Relaxed structures from a DFT study of interstitial Cr in BeO (P63mc)

They can include metastable forms and reference structures, such as a clean host or a free molecule. Learned potentials proposed many of the starting structures, and made any amorphous part.

A periodic cell (Be52CrO52, charge -4, net moment 2 μB), relaxed in r2SCAN with forces of up to 0.40 eV/Å left:
105
Lattice="6.7271 6.991 0 -2.6908 9.3213 0 4.0363 2.3303 8.741" pbc="T T T"
Be 0.015 1.505 0.002
Be 1.368 3.856 0.044
Be 0.032 6.181 0.045
Be 2.705 6.185 0.031
Be 5.437 6.167 0.027
Be -1.352 8.487 0.034
Be 4.041 8.498 0.029
Be 5.423 10.823 0.027
Be 1.35 13.18 0.018
O 1.392 8.686 1.369
O -0.066 10.891 1.472
O 2.808 10.883 1.522
O 1.346 3.769 1.613
O -0.022 6.186 1.631
O 2.718 6.182 1.626
O 4.067 8.533 1.628
O 6.717 8.501 1.627
O 5.417 10.82 1.645
O 5.362 6.201 1.67
O -1.311 8.556 1.671
O 1.355 13.17 1.654
O 4.067 13.165 1.672
Be 1.355 10.199 1.877
Be 4.059 10.037 2.143
Be -1.33 10.073 2.136
Be 2.662 3.099 2.169
Be 4.031 5.417 2.194
Be 5.365 7.74 2.193
Be 6.773 10.071 2.165
Be 2.728 12.4 2.196
Be 5.405 12.391 2.183
Be 4.076 14.748 2.228
Be 2.44 7.769 2.338
Be 1.336 5.993 2.434
Be 0.191 7.794 2.35
O 1.331 10.835 3.31
O 4.063 5.302 3.84
O 5.477 7.753 3.843
O 8.071 7.849 3.783
O 4.065 10.023 3.797
O 6.726 10.058 3.843
O 5.334 12.246 3.836
O 3.888 14.705 3.787
O 2.618 3.202 3.856
O 1.316 5.38 3.932
O 3.121 7.464 3.86
Be 1.219 9.549 3.888
O 2.786 12.449 3.855
O 6.233 14.394 3.884
Be 4.078 3.815 4.345
Be 5.401 6.174 4.329
Cr 1.323 7.843 4.288
Be 2.724 10.846 4.305
Be -0.037 10.97 4.341
Be 4.066 13.248 4.327
Be 1.313 3.869 4.374
Be 2.81 6.054 4.428
Be 4.09 8.49 4.387
Be 6.756 8.506 4.358
Be 5.361 10.774 4.351
Be 6.59 13.028 4.434
Be 5.953 15.779 4.462
Be 1.346 9.83 5.842
O 4.061 3.836 6.018
O 5.398 6.189 6.016
O 6.749 8.504 6.026
O 9.397 8.581 6.034
O 5.384 10.812 6.016
O 8.073 10.835 6.038
O 2.738 10.856 5.98
O 4.064 13.201 6.004
O 2.744 6.114 6.075
O 4.069 8.495 6.054
O 6.723 13.119 6.073
O 5.452 15.559 6.064
O 1.394 8.345 6.373
Be 6.745 10.048 6.546
Be 2.698 12.362 6.524
Be 5.368 12.39 6.526
Be 4.086 14.768 6.494
Be 2.717 3.068 6.578
Be 4.089 5.374 6.571
Be 5.41 7.731 6.569
Be 8.124 7.766 6.595
Be 4.005 10.045 6.55
Be 8.094 12.37 6.566
Be 6.74 14.71 6.648
Be 2.748 7.687 6.652
O 6.743 5.44 8.15
O 5.383 12.437 8.118
O 4.068 5.383 8.201
O 5.411 7.736 8.208
O 8.093 7.747 8.228
O 4.036 10.051 8.169
O 6.753 10.055 8.158
O 9.431 10.073 8.212
O 2.689 12.389 8.156
O 8.106 12.386 8.187
O 2.763 7.69 8.283
O 6.704 14.724 8.262
O 8.091 17.066 8.376
Be 5.387 10.864 8.611
Be 4.005 13.203 8.64
Be 6.772 13.185 8.689
Be 8.101 15.541 8.737

A periodic cell (Be112CrO112, charge -4, net moment 2 μB), relaxed in r2SCAN with forces of up to 0.16 eV/Å left:
225
Lattice="-1.3454 11.6517 -4.3705 -9.4179 6.991 4.3705 9.4179 -2.3303 8.741" pbc="T T T"
O -0.009 10.879 -2.761
O -1.352 8.549 -2.743
O -2.691 10.872 -2.729
O -4.044 13.192 -2.731
Be -1.353 10.094 -2.214
Be -2.704 12.422 -2.199
O 1.346 10.164 -0.655
O -0.01 7.773 -0.585
O -1.362 10.094 -0.59
O -0.01 3.105 -0.545
O -1.344 5.441 -0.538
O -2.677 7.777 -0.539
O -4.03 10.087 -0.538
O -5.397 12.402 -0.533
O -2.706 12.409 -0.545
O -6.744 14.74 -0.547
Be 1.35 8.583 -0.137
Be -0.035 10.898 -0.1
Be -0.011 1.565 -0.004
Be -1.332 3.89 0.002
Be -2.666 6.233 0.015
Be 0.012 6.221 0.021
Be -4.023 8.541 0.013
Be -1.321 8.546 0.033
Be -5.378 10.861 0.023
Be -2.697 10.862 -0.011
Be -6.773 13.169 -0.013
Be -4.068 13.168 -0.006
Be -1.362 13.189 -0.012
Be -8.073 15.522 -0.019
Be -5.402 15.509 -0.024
O 1.369 8.733 1.371
O -0.1 10.944 1.483
O 2.794 10.951 1.488
O -0.025 1.526 1.635
O 1.336 3.757 1.619
O -1.351 3.857 1.638
O -5.377 6.212 1.65
O -2.689 6.204 1.643
O -0.047 6.207 1.618
O 2.703 6.219 1.622
O -4.059 8.556 1.633
O -1.363 8.584 1.647
O 4.066 8.591 1.625
O -2.729 10.89 1.629
O -4.056 13.194 1.648
O -1.374 13.209 1.64
O -8.074 15.537 1.623
O -5.38 15.529 1.624
O -4.024 3.888 1.659
O -6.734 8.528 1.665
O -8.076 10.851 1.676
O -5.386 10.877 1.666
O -9.434 13.212 1.668
O -6.718 13.205 1.663
Be 1.348 10.247 1.873
Be 1.338 0.79 2.146
Be -1.357 10.104 2.145
Be 4.038 10.098 2.135
Be -8.069 17.109 2.116
Be -2.693 3.091 2.174
Be 0.02 3.111 2.167
Be 2.655 3.117 2.162
Be -4.022 5.436 2.192
Be -1.335 5.428 2.183
Be 3.998 5.444 2.183
Be -5.377 7.77 2.192
Be -2.667 7.774 2.236
Be -6.739 10.097 2.19
Be -4.044 10.093 2.187
Be -8.076 12.419 2.173
Be -5.399 12.426 2.197
Be -2.711 12.427 2.185
Be -0.012 12.43 2.185
Be -6.72 14.748 2.162
Be -4.059 14.74 2.188
Be -9.429 14.752 2.169
Be 2.411 7.809 2.344
Be 1.321 6.015 2.439
Be 0.179 7.818 2.361
O 1.335 10.909 3.319
O 1.332 0.799 3.781
O 4.047 0.8 3.784
O -2.728 3.04 3.825
O -0.021 3.063 3.837
O 2.695 3.076 3.835
O 5.408 3.077 3.827
O -1.438 5.267 3.829
O 4.107 5.308 3.841
O -6.733 5.434 3.82
O -4.072 5.39 3.826
O -2.921 7.682 3.774
O -8.091 7.77 3.83
O -5.447 7.769 3.826
O 5.48 7.773 3.841
O -6.732 10.099 3.828
O -4.061 10.108 3.83
O 4.074 10.128 3.79
O -1.4 10.218 3.785
O -8.079 12.429 3.827
O -5.396 12.429 3.839
O -2.733 12.462 3.84
O -0.093 12.607 3.849
O -6.718 14.758 3.776
O -4.06 14.76 3.834
O 1.333 5.346 3.921
O -0.532 7.43 3.89
O 3.123 7.482 3.859
Be 1.211 9.591 3.865
Be 4.072 -0.752 4.27
Be 2.691 1.54 4.345
Be -8.07 6.217 4.348
Be -5.379 6.216 4.336
Be -2.706 6.234 4.326
Cr 1.307 7.888 4.286
Be -4.054 8.53 4.342
Be 2.713 10.908 4.315
Be -0.071 11.022 4.346
Be 5.397 1.543 4.352
Be -1.392 3.796 4.363
Be 1.334 3.831 4.355
Be 4.062 3.816 4.364
Be -0.163 6.053 4.441
Be 2.803 6.071 4.427
Be 5.391 6.215 4.358
Be -6.747 8.554 4.36
Be 4.055 8.555 4.39
Be 6.75 8.551 4.362
Be -8.079 10.883 4.417
Be -5.399 10.875 4.372
Be -2.723 10.886 4.364
Be -6.754 13.212 4.39
Be -4.072 13.215 4.383
Be -1.406 13.272 4.388
Be -5.412 15.541 4.39
Be -2.727 15.546 4.381
Be -0.783 8.829 4.474
Be 1.32 9.857 5.848
O 2.689 1.55 6.006
O 5.403 1.571 6.006
O -1.375 3.848 6.026
O 1.336 3.842 6.037
O 4.05 3.85 6.027
O 6.728 3.892 6.02
O -5.368 6.221 5.976
O -2.682 6.215 6
O 5.385 6.204 6.024
O -6.723 8.523 5.998
O -4.031 8.552 6.003
O -5.389 10.865 6.014
O -2.708 10.887 6.022
O 2.713 10.899 5.986
O -0.052 10.957 6.019
O -4.054 13.213 6.031
O -1.376 13.236 6.037
O 1.344 13.218 6.015
O -2.696 15.546 6.021
O -0.036 6.132 6.095
O 2.724 6.131 6.083
O 4.049 8.538 6.058
O -1.304 8.593 6.076
O 1.361 8.367 6.38
Be -4.023 5.438 6.51
Be -5.374 7.782 6.515
Be -2.658 7.792 6.49
Be -4.041 10.098 6.539
Be 3.995 10.091 6.549
Be 2.677 12.4 6.54
Be 4.046 0.782 6.559
Be 6.732 0.786 6.555
Be -0.021 3.096 6.558
Be 2.69 3.093 6.554
Be 5.399 3.101 6.56
Be 8.077 3.117 6.565
Be -1.377 5.404 6.573
Be 1.34 5.403 6.572
Be 4.06 5.399 6.58
Be 6.735 5.441 6.558
Be 2.726 7.714 6.644
Be 5.382 7.766 6.553
Be -1.324 10.131 6.58
Be -2.71 12.437 6.554
Be 0 12.437 6.563
Be -4.082 14.779 6.57
Be -1.363 14.77 6.556
Be -0.018 7.725 6.658
O -4.022 5.438 8.143
O 8.077 -1.544 8.199
O 6.747 0.793 8.204
O 4.125 0.922 8.212
O 2.694 3.14 8.205
O 5.415 3.145 8.207
O -0.038 3.156 8.21
O -1.372 5.428 8.218
O 1.344 5.432 8.231
O 4.057 5.419 8.222
O -2.692 7.767 8.187
O -1.347 10.104 8.227
O -2.68 12.421 8.204
O -0.004 12.44 8.21
O -1.327 14.766 8.198
O -0.049 7.725 8.297
O 2.743 7.719 8.292
O 1.333 10.091 8.361
Be 6.726 -0.766 8.727
Be 2.698 1.587 8.728
Be 1.336 3.889 8.743
Be 4.055 3.882 8.746
Be -2.697 6.224 8.725
Be 1.344 8.56 8.705
Be -2.68 10.873 8.739
Be 0.032 10.854 8.735
Be -1.342 13.204 8.727
Be 5.423 1.601 8.756
Be -0.016 6.197 8.768
Be 2.703 6.194 8.77
Be -1.354 8.545 8.755
O 1.342 3.882 10.393
O -2.665 6.24 10.373
O -0.002 6.199 10.408
O -1.35 8.557 10.404
Be 2.695 3.105 10.916
Be -1.354 5.44 10.924
Be 1.342 5.436 10.931
Be 0.004 7.77 10.927

A periodic cell (Be52CrO52, charge -3, net moment 3 μB), relaxed in r2SCAN with forces of up to 0.45 eV/Å left:
105
Lattice="6.7271 6.991 0 -2.6908 9.3213 0 4.0363 2.3303 8.741" pbc="T T T"
Be 2.709 6.237 0.01
Be -1.344 8.553 0.037
Be 1.366 8.607 0.018
Be 4.033 8.56 0.009
Be 2.671 10.873 0.018
Be 1.364 13.248 0.037
Be -0.011 1.566 0.063
Be 1.344 3.928 0.056
O 0.055 6.279 1.542
O 5.369 10.833 1.546
O 4.039 13.241 1.525
O 4.032 3.941 1.648
O 5.367 6.252 1.609
O 4.031 8.555 1.644
O 1.32 3.921 1.687
O 2.701 6.235 1.652
O 1.372 8.545 1.664
O -1.311 8.552 1.653
O 6.714 8.56 1.684
O -0.003 10.918 1.671
O 2.723 10.899 1.662
Be 5.446 12.42 2.01
Be 2.688 3.123 2.202
Be 1.343 5.465 2.225
Be 4.051 5.468 2.187
Be 0.03 7.789 2.174
Be 2.693 7.791 2.196
Be 5.378 7.792 2.206
Be 1.353 10.128 2.228
Be 4.033 10.123 2.168
Be 6.715 10.115 2.239
Be 2.7 12.446 2.218
Be 4.051 14.787 2.195
Be -1.318 10.11 2.251
O 6.125 12.031 3.412
O 2.27 12.318 3.736
O 3.946 15.215 3.709
O 2.597 3.133 3.845
O 4.053 5.489 3.842
O 0.091 7.735 3.803
O 2.716 7.795 3.849
O 8.115 7.816 3.839
O 1.266 10.031 3.806
O 4.08 10.082 3.801
O 1.537 5.468 3.878
O 5.315 7.869 3.852
O 6.781 9.957 3.884
Be 5.007 12.654 3.99
Be 1.351 8.594 4.348
Be 0.018 10.847 4.33
Be 1.326 3.877 4.374
Be 3.892 3.885 4.374
Be 2.761 6.263 4.398
Be 5.337 6.37 4.374
Be 6.792 8.47 4.377
Be 4.011 8.607 4.378
Be 5.458 10.77 4.375
Be 6.874 13.214 4.367
Be 5.346 15.097 4.431
Be 3.173 11.265 4.463
Cr 3.598 13.509 4.549
O 6.756 8.525 6.05
O 1.364 8.565 6.026
O 4.042 8.582 6.038
O 9.441 8.565 6.027
O 5.442 10.818 6.043
O 8.081 10.88 6.037
Be 5.235 12.54 5.973
O 6.826 13.218 6.031
O 4.006 3.908 6.058
O 2.732 6.242 6.051
O 5.38 6.269 6.055
O 2.74 10.927 6.061
O 5.402 15.516 6.068
Be 2.704 7.797 6.55
Be 8.108 7.759 6.531
Be 1.382 10.132 6.505
Be 2.686 3.114 6.566
Be 4.059 5.457 6.579
Be 5.397 7.805 6.569
Be 6.748 10.101 6.579
Be 4.074 10.15 6.579
Be 8.083 12.43 6.571
O 3.956 13.282 6.562
Be 6.745 14.742 6.57
Be 2.666 12.442 6.701
Be 4.048 14.818 6.701
O 4.062 5.448 8.216
O 2.71 7.785 8.181
O 5.395 7.803 8.205
O 8.093 7.796 8.199
O 4.049 10.141 8.202
O 6.746 10.104 8.222
O 9.412 10.123 8.216
O 8.086 12.429 8.196
O 6.727 14.77 8.201
O 8.081 17.115 8.174
O 6.729 5.553 8.328
O 2.619 12.413 8.328
O 5.414 12.438 8.382
Be 4.066 8.6 8.699
Be 9.427 8.566 8.729
Be 4.071 13.214 8.71
Be 9.42 13.197 8.701
Be 8.065 15.561 8.687

A periodic cell (Be52CrO52, charge -3, net moment 3 μB), relaxed in r2SCAN with forces of up to 0.38 eV/Å left:
105
Lattice="6.7271 6.991 0 -2.6908 9.3213 0 4.0363 2.3303 8.741" pbc="T T T"
Be -0.016 1.552 0.025
Be 1.335 3.907 0.019
Be 5.38 10.857 0.022
Be -0.016 6.206 0.061
Be 2.672 6.21 0.057
O 1.344 8.018 1.312
O -0.369 11.108 1.337
O 3.063 11.109 1.353
Cr 1.351 10.218 1.526
O 2.717 6.026 1.607
O -0.045 6.054 1.614
O 5.375 6.216 1.625
O -1.358 8.592 1.604
O 4.004 8.561 1.622
O 1.365 13.178 1.607
O 4.057 13.284 1.633
O 1.318 3.9 1.65
O 6.646 8.534 1.653
O 5.41 10.827 1.65
Be 4.017 5.415 2.134
Be 1.33 5.465 2.126
Be 5.386 12.417 2.135
Be 4.068 14.793 2.143
Be 2.702 3.073 2.155
Be 5.32 7.77 2.15
Be -1.265 10.124 2.163
Be 3.968 10.113 2.164
Be 6.728 10.09 2.156
Be 2.684 12.4 2.155
Be 0.174 8.326 2.3
Be 2.483 8.333 2.325
Be 1.294 9.914 3.24
O 2.66 3.132 3.845
O 1.331 5.441 3.827
O 4.043 5.41 3.813
O 5.344 7.764 3.818
O 6.719 10.097 3.828
O 5.357 12.412 3.822
O 2.712 12.46 3.84
O 4.032 14.788 3.816
O -0.045 7.729 3.905
O 2.701 7.716 3.906
O 8.019 7.802 3.861
O 4.056 10.101 3.86
Be 1.328 3.906 4.331
Be 4.028 3.874 4.341
Be 2.699 6.183 4.319
Be 5.36 6.215 4.329
Be 6.678 8.544 4.345
Be 5.382 10.871 4.345
Be 4.043 13.232 4.332
Be 6.702 13.185 4.314
Be 4.012 8.533 4.374
Be 2.728 10.919 4.395
Be 5.372 15.558 4.358
Be 1.334 8.399 4.487
Be -0.104 10.945 4.467
O 1.285 10.114 4.647
O 4.019 3.878 5.997
O 2.708 6.177 5.999
O 5.358 6.219 5.981
O 4.013 8.53 6.013
O 6.673 8.535 5.992
O 5.392 10.862 5.988
O 8.059 10.89 5.974
O 4.035 13.246 5.983
O 6.711 13.185 5.992
O 5.369 15.57 5.993
O 1.349 8.402 6.12
O 9.268 8.633 6.13
O 2.794 10.945 6.063
Be 1.33 10.102 6.385
Be 4.033 5.424 6.544
Be 4.03 10.087 6.535
Be 6.739 10.087 6.502
Be 2.685 12.443 6.524
Be 5.372 12.418 6.496
Be 8.077 12.416 6.495
Be 6.695 14.748 6.53
Be 4.028 14.803 6.495
Be 2.654 3.143 6.588
Be 2.693 7.715 6.591
Be 5.35 7.772 6.554
Be 8.014 7.791 6.588
O 6.711 5.503 8.098
O 3.975 10.053 8.118
O 6.775 10.065 8.093
O 2.629 12.425 8.118
O 5.359 12.412 8.094
O 8.105 12.399 8.105
O 6.692 14.803 8.124
O 4.043 5.432 8.191
O 2.67 7.731 8.211
O 5.36 7.769 8.175
O 8.055 7.764 8.2
O 9.406 10.12 8.216
O 8.056 17.096 8.16
Be 5.37 10.718 8.598
Be 3.909 13.283 8.568
Be 6.837 13.274 8.578
Be 9.411 8.541 8.71
Be 2.679 10.867 8.695
Be 8.04 10.867 8.732
Be 5.365 15.543 8.716
Be 8.064 15.557 8.723

A periodic cell (Be52CrO52, charge +3, net moment 3 μB), relaxed in r2SCAN with forces of up to 0.46 eV/Å left:
105
Lattice="6.7271 6.991 0 -2.6908 9.3213 0 4.0363 2.3303 8.741" pbc="T T T"
Be -0.001 1.537 0.024
Be 1.337 3.884 0.016
Be 2.687 6.197 0.027
Be 5.373 6.207 0.023
Be -1.353 8.56 0.029
Be 1.339 8.568 0.028
Be -0.033 10.889 0.033
Be 4.012 9.951 1.283
Be 5.495 12.517 1.281
O 3.925 3.946 1.627
O 0.051 6.257 1.594
O 4.027 8.474 1.594
O 2.712 10.916 1.645
O 5.373 10.874 1.578
O 4.011 13.161 1.644
O 1.295 3.89 1.67
O 2.665 6.227 1.677
O 5.378 6.198 1.678
O -1.359 8.537 1.676
O 1.344 8.572 1.679
O 6.708 8.552 1.672
O -0.005 10.889 1.683
Be 2.464 12.557 2.045
Be 2.62 3.114 2.21
Be 1.34 5.438 2.214
Be 3.995 5.492 2.212
Be -0.008 7.787 2.211
Be 2.664 7.768 2.211
Be 5.382 7.761 2.211
Be -1.358 10.099 2.207
Be 1.296 10.082 2.238
Be 6.746 10.071 2.233
Be 4.037 14.804 2.235
Cr 4.157 11.575 2.881
O 5.364 7.777 3.848
O 8.061 7.769 3.847
O 2.71 12.421 3.821
O 2.679 3.114 3.852
O 1.327 5.444 3.866
O 4.019 5.441 3.859
O -0.011 7.76 3.859
O 2.686 7.779 3.864
O 1.336 10.1 3.87
O 6.714 10.104 3.872
O 4.026 14.76 3.863
O 4.045 10.139 4.048
O 5.347 12.398 4.045
Be 1.341 3.888 4.396
Be 3.978 3.913 4.398
Be 2.675 6.224 4.386
Be 5.364 6.231 4.389
Be 1.331 8.536 4.392
Be 4.033 8.525 4.399
Be 6.722 8.531 4.39
Be -0.03 10.877 4.391
Be 6.734 13.217 4.397
Be 5.377 15.554 4.392
Be 2.596 10.812 4.532
Be 4.044 13.321 4.538
Be 5.482 10.816 4.605
O 4.033 3.884 6.019
O 5.369 6.22 6.025
O 6.717 8.547 6.029
O 9.404 8.546 6.03
O 5.362 15.542 6.036
O 2.669 6.221 6.089
O 1.336 8.55 6.061
O 4.023 8.545 6.07
O 2.659 10.89 6.097
O 8.066 10.876 6.059
O 4.008 13.223 6.103
O 6.721 13.211 6.074
O 5.396 10.868 6.15
Be 4.055 5.427 6.539
Be 2.684 7.791 6.514
Be 8.046 12.413 6.516
Be 6.694 14.778 6.535
Be 2.698 3.095 6.553
Be 5.39 7.761 6.554
Be 8.059 7.78 6.558
Be 1.311 10.116 6.586
Be 4.022 10.11 6.598
Be 6.73 10.067 6.604
Be 2.666 12.442 6.619
Be 5.361 12.436 6.601
Be 4.013 14.786 6.594
O 4.045 5.419 8.192
O 6.699 5.447 8.229
O 5.396 7.758 8.203
O 8.064 7.786 8.214
O 4.035 10.134 8.226
O 6.701 10.069 8.229
O 9.431 10.075 8.202
O 5.36 12.449 8.244
O 6.682 14.787 8.211
O 8.058 17.095 8.232
O 2.689 7.788 8.329
O 2.676 12.433 8.251
O 8.046 12.408 8.332
Be 9.475 13.163 8.535
Be 6.624 13.268 8.641
Be 7.973 15.592 8.638
Be 4.189 8.643 8.674
Be 8.066 10.684 8.676
Be 5.301 15.584 8.708

A periodic cell (Be52CrO52, charge +4, net moment 2 μB), relaxed in HSE06 with forces of up to 0.15 eV/Å left:
105
Lattice="6.7271 6.991 0 -2.6908 9.3213 0 4.0363 2.3303 8.741" pbc="T T T"
Be 1.351 3.905 0.023
Be -0.005 6.22 0.016
Be 2.68 6.232 0.016
Be 1.348 8.559 0.023
Be 4.004 8.58 0.045
Be 2.689 10.886 0.033
Be 5.369 10.897 0.017
Be 1.34 13.197 0.027
Be 0.02 10.883 0.076
Be 4.037 13.193 0.07
Cr 6.713 7.008 0.772
O 1.342 3.885 1.669
O 4.045 3.905 1.699
O -0.009 6.239 1.656
O 2.702 6.226 1.659
O 1.324 8.561 1.684
O 4.035 8.558 1.681
O 0.01 10.885 1.745
O 2.683 10.886 1.728
O 5.392 10.873 1.661
O 4.028 13.199 1.726
O 5.445 6.25 1.805
O 6.742 8.483 1.812
O -1.421 8.599 1.858
Be 2.685 3.142 2.207
Be 3.994 5.446 2.21
Be 1.339 5.457 2.191
Be 0.015 7.751 2.209
Be 2.672 7.771 2.195
Be 1.352 10.093 2.195
Be 4.053 10.116 2.199
Be 6.731 10.155 2.21
Be 2.682 12.435 2.194
Be 5.408 12.42 2.207
Be 5.259 7.851 2.381
Be -1.239 10.157 2.414
Be 4.049 14.636 2.398
O 1.341 5.455 3.841
O 2.687 7.777 3.836
O 6.731 10.106 3.845
O 2.689 3.132 3.897
O 4.037 5.462 3.864
O -0.013 7.764 3.853
O 5.365 7.785 3.926
O 4.053 10.098 3.86
O 5.397 12.429 3.852
O 4.036 14.748 3.947
O 8.084 7.792 3.977
O 1.34 10.112 4.016
O 2.686 12.438 4.007
Be 3.998 3.949 4.311
Be 2.745 10.854 4.255
Be 1.309 3.93 4.369
Be 2.665 6.237 4.373
Be 5.384 6.23 4.43
Be 1.334 8.454 4.361
Be 4.008 8.54 4.415
Be 6.7 8.586 4.43
Be -0.039 10.928 4.378
Be 5.409 10.89 4.38
Be 4.127 13.221 4.411
Be 6.732 13.203 4.4
Be 5.395 15.517 4.436
O 5.402 6.24 6.049
O 2.662 6.255 6.019
O 1.326 8.515 6.018
O 4.022 8.53 6.036
Be 1.347 10.046 5.975
O 5.414 10.892 6.022
O 8.056 10.908 6.027
Be 2.729 12.457 5.999
O 4.067 13.206 6.047
O 4.033 3.929 6.133
O 6.69 8.576 6.05
O 9.399 8.552 6.141
O 2.711 10.866 6.139
O 6.721 13.214 6.057
O 5.37 15.505 6.058
Be 2.621 3.171 6.419
Be 4.023 5.646 6.514
Be 7.895 7.678 6.52
Be 4.203 10.018 6.515
Be 2.669 7.787 6.593
Be 5.37 7.782 6.599
Be 6.732 10.123 6.592
Be 5.406 12.43 6.603
Be 8.056 12.465 6.584
Be 4.03 14.745 6.609
Be 6.715 14.744 6.604
Be 4.095 4.013 7.85
Be 9.35 8.445 7.845
Be 2.771 10.833 7.836
O 4.033 5.513 8.148
O 4.086 10.088 8.145
O 8.024 7.736 8.153
O 2.668 7.802 8.235
O 5.379 7.78 8.233
O 6.747 10.116 8.236
O 9.464 10.085 8.176
O 8.072 12.435 8.239
O 6.713 5.412 8.254
O 2.624 12.394 8.306
O 5.368 12.439 8.256
O 6.734 14.78 8.257
O 8.076 17.175 8.307

A periodic cell (Be52CrO52, charge +3, net moment 3 μB), relaxed in HSE06 with forces of up to 0.21 eV/Å left:
105
Lattice="6.7271 6.991 0 -2.6908 9.3213 0 4.0363 2.3303 8.741" pbc="T T T"
Be 1.355 3.906 0.03
Be -0.001 6.208 0.024
Be 2.672 6.233 0.026
Be 1.365 8.561 0.031
Be 2.691 10.883 0.034
Be 5.362 10.901 0.026
Be 1.338 13.195 0.033
Be 4.005 8.582 0.057
Be 0.033 10.896 0.067
Be 4.028 13.176 0.062
Cr 6.724 7.001 0.703
O 1.342 3.884 1.669
O 4.037 3.903 1.685
O -0.008 6.236 1.656
O 2.702 6.225 1.661
O 1.33 8.558 1.671
O 4.039 8.557 1.687
O -0.004 10.883 1.713
O 2.687 10.885 1.692
O 5.387 10.877 1.662
O 4.03 13.216 1.696
O 5.429 6.253 1.839
O 6.729 8.494 1.841
O -1.4 8.587 1.844
Be 2.687 3.133 2.207
Be 1.341 5.454 2.191
Be 4.03 5.458 2.202
Be -0.002 7.769 2.204
Be 2.677 7.774 2.2
Be 1.352 10.099 2.211
Be 4.042 10.116 2.207
Be 6.727 10.112 2.198
Be 2.684 12.433 2.208
Be 5.397 12.43 2.205
Be 5.299 7.825 2.379
Be -1.277 10.148 2.395
Be 4.034 14.677 2.382
O 1.34 5.452 3.837
O 2.684 7.78 3.841
O 6.729 10.113 3.848
O 5.387 12.435 3.85
O 2.698 3.119 3.903
O 4.031 5.45 3.875
O -0.002 7.769 3.857
O 5.358 7.791 3.943
O 1.346 10.112 3.907
O 4.037 10.109 3.871
O 2.686 12.434 3.905
O 4.034 14.74 3.949
O 8.092 7.789 3.978
Be 4.036 3.922 4.318
Be 2.711 10.871 4.313
Be 1.316 3.921 4.356
Be 2.667 6.235 4.362
Be 5.382 6.229 4.413
Be 1.337 8.516 4.362
Be 4.007 8.548 4.406
Be 6.705 8.585 4.413
Be 0.005 10.891 4.377
Be 5.402 10.894 4.368
Be 4.071 13.197 4.405
Be 6.729 13.211 4.385
Be 5.395 15.512 4.418
O 5.403 6.241 6.047
O 2.662 6.254 6.015
O 1.329 8.529 6.021
O 4.022 8.528 6.039
O 6.692 8.577 6.046
O 5.416 10.892 6.019
O 8.056 10.909 6.017
O 4.062 13.203 6.045
O 6.724 13.213 6.048
O 4.039 3.931 6.138
O 9.396 8.548 6.147
O 2.717 10.864 6.139
O 5.372 15.505 6.051
Be 2.624 3.17 6.392
Be 1.345 10.026 6.387
Be 2.753 12.469 6.391
Be 4.026 5.637 6.497
Be 7.905 7.682 6.502
Be 4.198 10.021 6.497
Be 2.67 7.78 6.583
Be 5.372 7.781 6.591
Be 6.735 10.123 6.584
Be 5.411 12.432 6.59
Be 8.057 12.463 6.577
Be 6.715 14.74 6.591
Be 4.035 14.751 6.594
Be 4.037 4.041 7.871
Be 9.293 8.485 7.867
Be 2.814 10.81 7.869
O 4.028 5.53 8.148
O 4.11 10.075 8.146
O 6.715 5.42 8.243
O 8.005 7.734 8.15
O 2.669 7.799 8.23
O 5.379 7.778 8.232
O 6.752 10.116 8.232
O 9.442 10.099 8.154
O 2.666 12.422 8.159
O 5.373 12.437 8.243
O 8.075 12.434 8.231
O 6.728 14.774 8.243
O 8.07 17.124 8.155
